Calculated properties

## InGaZnO4 (indium gallium zinc oxide) (R3m), (0001)-plane biaxial strain: +0.75%
PBE+D3(BJ) results
CBM effective mass: 0.18 mₑ
experiment: unstrained InGaZnO4 (R-3m): electron mass = 0.2 m_e (Seebeck coefficient against carrier density)

## PbCdSe2 (R3m)
PBEsol+D3(BJ) results
hole effective mass (harmonic mean over directions): 0.562 mₑ

## rhombohedral barium metatitanate (R3m), (10-10)-plane biaxial strain: +1.6%
rigid-ion Morse (force field) results
remark: doubtful
lowest Γ-point phonon frequency excluding acoustic modes (imaginary reported as negative): 179.9 cm-1

## Na6AsPSe8 (P-4), (001)-plane biaxial strain: +0.75%
MACE-MPA-0 (machine-learned potential) results
remark: doubtful
strain energy: 0.346 meV per atom
mean in-plane normal stress in the tension-positive convention: 0.286 GPa